Hf3WFe8 (R3m); r2SCAN; volume 14.0 Å³/atom
FeNi (No. 51); r2SCAN; volume 11.3 Å³/atom; vs measured: FeNi (P4/mmm): volume 11.49 Å³/atom (diffraction)
ScAgAuIn (No. 216); r2SCAN; volume 19.1 Å³/atom
BaCa2Zn2Sn2 (No. 166); r2SCAN; volume 28.4 Å³/atom
Na3LaTi2Nb2O12 (No. 5); r2SCAN; volume 11.9 Å³/atom
Re2Sb4O13 (No. 2); r2SCAN+rVV10; volume 15.6 Å³/atom; vs measured: volume 15.76 Å³/atom (295 K, diffraction)
LaMgAuSi2 (I-4m2); r2SCAN; volume 20.0 Å³/atom
BaNi9P5 (No. 194); r2SCAN; volume 13.1 Å³/atom
Cs2SrCd2Te4 (No. 12); r2SCAN+rVV10; volume 39.1 Å³/atom
RbK2Na2As4 (C2/m); r2SCAN+rVV10; volume 29.8 Å³/atom
Ba2P6O17 (No. 14); r2SCAN; volume 18.2 Å³/atom
Y2Ir2In (No. 71); r2SCAN; volume 21.5 Å³/atom
Sc2ZnSe (No. 63); r2SCAN; volume 19.9 Å³/atom
Rb2Ce2MgS6 (No. 12); r2SCAN+rVV10; volume 29.0 Å³/atom
Ti2TaCu6 (No. 191); r2SCAN; volume 13.2 Å³/atom
LaRh3GeB (No. 63); r2SCAN; volume 17.1 Å³/atom
Mn2CoInC (No. 123); r2SCAN; volume 12.8 Å³/atom
Sr2MnTaO6 (No. 12); r2SCAN+U; volume 12.5 Å³/atom
Ca3Mg4Ge4 (Immm); r2SCAN; volume 22.4 Å³/atom
Sr2LaMoO6 (No. 14); r2SCAN+U; volume 14.9 Å³/atom
CsRb2InI4 (No. 10); r2SCAN+rVV10; volume 48.8 Å³/atom
AuSb3 (Cmmm); r2SCAN+rVV10; volume 25.4 Å³/atom; vs measured: AuSb3 (Im-3m): volume 28.09 Å³/atom (diffraction)
FeNb4Te4 (Pbam); r2SCAN+rVV10; volume 26.0 Å³/atom
Sr2Ir7In12 (No. 174); r2SCAN; volume 21.1 Å³/atom